First-principles data

Crystal, Space group, Case, Method, Result, lab value
niobium gallium carbide, R-3m, -, RPA@r2SCAN, total-energy difference E − E_R3m 75.98 meV per atom, -
P1 Te1 Ti1, Immm, in the TiPSe lattice, HSE06, frequency of the lowest Γ-point optical mode (negative values denote imaginary frequencies) 145.2 1/cm, -
cadmium sulfide, C2, -, PET-OMat-S (machine-learned potential), volume 23.2 Å³/atom, CdS (F-43m): volume = 24.81 Å³/atom (diffraction)
NaPbIrH6, F-43m, -, vdW-DF-cx, enthalpy of formation -0.22 eV per atom, -
Co1 Si1 Zr1, P4/nmm, -, HSE12s, volume 14.7 Å³/atom, -
Cs2 F6 Pd1, P-3m1, -, PBEsol, frequency of the lowest Γ-point optical mode (negative values denote imaginary frequencies) 51.52 1/cm; one-third of the trace of the high-frequency dielectric tensor 2.646; long-wavelength index of refraction (isotropic average) 1.627; birefringence n_∥ − n_⊥ relative to the optic axis -0.041, -
La1 Mg1 Y1, I4mm, -, PBEsol, avg. Fermi velocity v_F 2.345 10⁵ m/s; shear modulus (VRH average) 19.61 GPa; Hill-averaged Young's modulus 50.15 GPa; stiffness matrix element C11 58.79 GPa; stiffness matrix element C12 20.78 GPa; stiffness matrix element C13 34.81 GPa, -
Co1 Ir2 Ni1, C2/m, -, SevenNet-l3i5 (machine-learned potential), volume 12.9 Å³/atom, -